With PBE, we obtain for M'-YTaO4 (space group P2/c) an average volume per atom of 12.6 A^3/atom. Experimentally, YTaO4 (P2/c) has a volume of 12.22 Å³/atom (diffraction).

With PBE, we obtain for hexagonal HfC (space group P6_3mc) an average volume per atom of 15.0 A^3/atom.

With LDA, we obtain for cubic LiZnP (space group F-43m) an average volume per atom of 14.8 A^3/atom. In experiments on LiZnP (F-43m), the volume is 16.08 Å³/atom (diffraction).

Calculations on orthorhombic IrPtO4 (space group Cmmm) with PBE yield an average volume per atom of 11.0 A^3/atom.